Calculated properties

* B2S3 in Cmc2_1, uniaxial [100] strain of +1%: GGA-PBEsol volume 14 Å³ per atom [expt.: unstrained B2S3 (P21/c): volume 20.04 Å³/atom (diffraction)]
* InPO4 in Cmmm, +5.4% shear strain between [010] and [100]: GGA-PBEsol energy relative to the unstrained cell 3.399 meV/atom, shear stress 2.242 GPa
* SnNbHf in I4mm: r2SCAN+SOC energy of formation -0.3 eV per atom
* LaYMn2Ru2P4 in C222: LDA volume 15 Å³ per atom
* Cu2Sc2Sr3O5Se2 in I4/mmm: MACE-MPA-0+D3(BJ) (machine-learned potential) volume 16 Å³ per atom
* Mn4CdMgTe6 in P3m1, in the MgCdZn4Te6 lattice: MS2 largest spin moment on one atom 4.405 μB
* CoPtO2 in R-3m, sheared by +1.5% between the [1-100] and [11-20] axes: optB88-vdW density of states within about 0.2 eV of the Fermi level 0.220 states/eV per atom, mean Fermi velocity 5.189 10⁵ m/s, energy relative to the unstrained cell 0.686 meV/atom, shear stress 1.437 GPa
* ZnMgO2 in P-4m2, under 1.5 GPa: HSE computed band gap 3.6 eV [expt.: Mg0.5Zn0.5O (alloy): band gap 4.5 eV (film)]